[DFT (PBEsol)] NaSmP2S6 (P2_1/c, monoclinic): formation energy = -0.96 eV per atom
[RPBE] rock salt MgS: formation energy = -1.36 eV per atom; vs measured: formation enthalpy -348 kJ/mol, or -1.8 eV/atom (niningerite, 298.15 K)
[HSEsol] cubic MnV2O4: formation energy = -2.62 eV per atom
[rVV10] B2 CoAl: formation energy = -0.60 eV per atom; vs measured: formation enthalpy -26.4 kcal/mol (298 K)
[BLYP] δ-TiH2 (Fm-3m): formation energy = -0.43 eV per atom; vs measured: formation enthalpy -144.4 kJ/mol, or -0.4987 eV/atom (powder, experimental value quoted from a compilation)
[RPBE] InCl3 (indium chloride) (C2/m, monoclinic): formation energy = -1.10 eV per atom; vs measured: formation enthalpy -537 kJ/mol (298 K)
[hybrid DFT (HSE06)] C14 HfAl2 (P6_3/mmc, hexagonal): formation energy = -0.50 eV per atom
[LAK] marcasite-type RuP2: formation energy = -0.60 eV per atom
[r2SCAN+D4] antifluorite Li2S: formation energy = -1.52 eV per atom; vs measured: formation enthalpy -446.6 kJ/mol (298 K)
[revPBE+D3] beta-BeI2: formation energy = -0.46 eV per atom; vs measured: BeI2 (phase not stated): formation enthalpy -192.5 kJ/mol (298.15 K)
[MS2] WB4 (P63/mmc): formation energy = -0.15 eV per atom
[LAK] CsSnI3 (Pnma) (remark: it relaxed far from the starting structure): formation energy = -1.01 eV per atom